Calculated properties

According to HSE06+D3(BJ), ordered Cd$_{0.5}$Hg$_{0.5}$Se$_{0.5}$Te$_{0.5}$ (11$\bar{2}$0) (R3m, rhombohedral) (t$_{film}$ = 8.9 Å) has a calculated band-gap energy of 1.56 eV.
According to DFT (PBE), CaGa$_{3}$Si (100) (I4mm, tetragonal) (t$_{film}$ = 4.5 Å) has a calculated band-gap energy of 0.00 eV.
At the hybrid DFT (HSE06) level, ReGe$_{2}$ (100) (C2/m, monoclinic) (t$_{film}$ = 16.0 Å) shows a calculated band-gap energy of 0.00 eV.
At the DFT (r2SCAN) level, Sc$_{2}$AsPO$_{8}$ (I$\bar{4}$m2, tetragonal) shows a calculated band-gap energy of 4.89 eV.
According to DFT-LDA, ordered Mg$_{0.6}$Zn$_{0.4}$O (100) (C2/m, monoclinic) (t$_{film}$ = 8.6 Å) has a calculated band-gap energy of 0.00 eV.
According to hybrid DFT (HSE06), a slab model of the (001) surface of SiO$_{2}$ (silicon(IV) oxide) (about 8 Å thick, with tin in place of the outermost silicon) has a calculated band-gap energy of 1.62 eV.
According to PBE+D3, ordered CdS$_{0.2}$Te$_{0.8}$ (Imm2, orthorhombic) has a calculated band-gap energy of 0.57 eV.
At the DFT (PBE) level, ZrTa (010) (Cmmm, orthorhombic) (t$_{film}$ = 7.2 Å) shows a calculated band-gap energy of 0.00 eV.
At the DFT (r2SCAN) level, the (0001) surface of V$_{3}$S$_{4}$ (trivanadium tetrasulfide) (P6$_{3}$/m, hexagonal) (t$_{film}$ = 8.0 Å) shows a calculated band-gap energy of 0.00 eV.
According to DFT-LDA, ordered In$_{0.5}$Al$_{0.5}$Sb (11$\bar{2}$0) (P3m1, trigonal) (t$_{film}$ = 6.7 Å) has a calculated band-gap energy of 0.47 eV.
At the GW (G0W0@PBE) level, PbSbAsO$_{6}$ (P312, trigonal) shows a calculated band-gap energy of 3.63 eV.
At the HSE06@PBE level, ordered Sn$_{0.5}$Ge$_{0.5}$O$_{2}$ (100) (I$\bar{4}$m2, tetragonal) (t$_{film}$ = 7.8 Å) shows a calculated band-gap energy of 3.27 eV.
According to LAK, HfSeS (P3m1, trigonal) has a calculated band-gap energy of 1.14 eV.
According to DFT (PBEsol), Ta$_{3}$CP$_{2}$ (R32, rhombohedral) has a calculated band-gap energy of 0.00 eV.
When bulk YSe (Fm-3m) is measured, the band gap is 0 eV (a metal, no gap). According to DFT (r2SCAN), rock salt yttrium monoselenide (001) (t$_{film}$ = 8.5 Å) has a calculated band-gap energy of 0.00 eV.
According to DFT (PBEsol), Pt3NiSi4 (P21/m) has a calculated band-gap energy of 0.00 eV.
At the PBE+D3(BJ) level, H$_{4}$PF (P6$_{3}$mc, hexagonal) shows a calculated band-gap energy of 5.20 eV.
Experiment gives TiO2 (Pbcn) an optical gap of 3.18 eV (nanostructure, roughly, taken as an indirect gap, at an unstated temperature, by EELS and diffuse reflectance, on a nanocrystalline powder). At the DFT-LDA level, the (001) surface of TiO2-II (Pbcn) (9.8 Å film) shows a calculated band-gap energy of 2.50 eV.
As measured, GaP (F-43m) has a band gap of 2.25 eV (p-type). According to hybrid DFT (HSE06), zinc blende gallium monophosphide (F$\bar{4}$3m, cubic) has a calculated band-gap energy of 2.34 eV.
At the HSE06@PBE level, BiSbI$_{6}$ (R3, rhombohedral) shows a calculated band-gap energy of 2.73 eV.
Measurements on bulk ZnO (P63mc) find a band gap of 3.4 eV. At the DFT (PBEsol) level, B4 zinc monoxide (10$\bar{1}$0) (t$_{film}$ = 5.7 Å) shows a calculated band-gap energy of 1.51 eV.
At the HSE06@PBE level, ZnSiCS (11$\bar{2}$0) (R3m, rhombohedral) (t$_{film}$ = 9.9 Å) shows a calculated band-gap energy of 1.94 eV.
At the DFT (PBEsol) level, Mg4SnSiGe2O12 (P1) shows a calculated band-gap energy of 0.62 eV.
At the DFT-LDA level, FeGaCl$_{6}$ (R3, rhombohedral) (remark: doubtful: the run may have ended in a false, metastable or unconverged electronic or spin state) shows a calculated band-gap energy of 0.00 eV.
According to PBE+rVV10L, a (100) film of TaAsP (about 12 Å thick (on the ordered crystal's own axes), with Bi for the outermost As) has a calculated band-gap energy of 0.00 eV.
According to DFT (PBEsol), NbSbF (R3m, rhombohedral) has a calculated band-gap energy of 0.00 eV.
According to HSEsol, a 2D sheet of Bi$_{3}$SbTe$_{6}$ (Cm, monoclinic) (1-layer) has a calculated band-gap energy of 1.29 eV.
According to DFT (PBEsol), NiCuAl (100) (I4mm, tetragonal) (t$_{film}$ = 4.4 Å) has a calculated band-gap energy of 0.00 eV.
According to hybrid DFT (HSE06), ordered Mg$_{0.75}$Zn$_{0.25}$O (Cmmm, orthorhombic) has a calculated band-gap energy of 5.28 eV.
According to r2SCAN+D4, InAlSSe (Pm) has a calculated band-gap energy of 1.53 eV.
According to DFT (PBE), LiCrPBr (P3m1, trigonal) has a calculated band-gap energy of 0.51 eV.
At the DFT (r2SCAN) level, ordered SrBrCl$_{0.5}$I$_{0.5}$ (P3m1, trigonal) shows a calculated band-gap energy of 3.57 eV.